With DFT-PBEsol, we obtain for AlAuNd (#189) a crystal density of 9.549 g cm⁻³, an average nearest-neighbour interatomic distance of 2.842 Å, a lattice parameter a of 7.243 Å, a c of 4.228 Å and a first-shell ⟨d⟩ at the Au site of 2.898 Å.
With DFT-PBEsol, we obtain for TaCo8 (I4/mmm) a calculated energy band gap of 0.00 eV.
With hybrid DFT (HSE06), we obtain for Sn₃WSe₈ (#156) (remark: doubtful: it includes the strain energy of another functional's geometry) an E_form of -0.28 eV per atom.
Calculations on IrFe₄ (#87) with WC yield a density of states N(E) averaged over approximately EF ± 0.2 eV of 0.967 states/eV per atom, a degree of spin polarisation around EF of 2.64 % and a largest local magnetic moment (spin contribution) of 2.419 Bohr magnetons.
Calculations on RuMg₂H₆ (#225) (+2% uniaxial strain along [111]) with DFT-PBEsol yield an effective mass of electrons of 0.71 m_e.
Calculations on CoPt₂Mo (#63) with MACE-MPA-0 (machine-learned potential) yield a V/N of 14.1 Å³/atom.
With GLLB-SC, we obtain for Pb₂TiCaO₆ (#99) (-0.75% biaxial strain in the (001) plane) a mh* (harmonic average over directions) of 0.838 m_e.
With SevenNet-0 (machine-learned potential), we obtain for GaCu₂BaS₄ (#121) an elastic constant C44 of 18.05 GPa, a VRH Poisson's ratio of 0.364, a longitudinal wave velocity of the polycrystalline aggregate of 4.047 km/s, an aggregate shear-wave velocity VS of 1.870 km/s and a θD from the mean sound velocity of 224.6 K.
Calculations on Ni₂NpGe₂ (#139) with PET-OMat-S (machine-learned potential) yield an E_form of -0.37 eV per atom.
With PET-MAD-S 1.6 (machine-learned potential), we obtain for rhombohedral In₂O₃ a V/N of 12.7 Å³/atom. Experimentally, it has a volume of 12.61 Å³/atom (diffraction).
With DFT (r2SCAN), we obtain for AgPdHf (#107) (-0.5% uniaxial strain along [110]) a lattice parameter a of 3.458 Å, a c of 8.758 Å, a crystal density of 12.46 g cm⁻³, an average nearest-neighbour interatomic distance of 2.800 Å, a minimum first-shell distance around Pd of 2.779 Å and a longest Pd bond length in the first coordination shell of 3.047 Å.
Calculations on Ge₃Si₃C₂ (#25) (-3.6% uniaxial strain along [001]) with DFT (r2SCAN) yield a median photon energy hν for optical transitions of 4.611 eV, an elastic strain energy of 11.01 meV/atom and a σ_uniaxial (tensile > 0) of -5.932 GPa.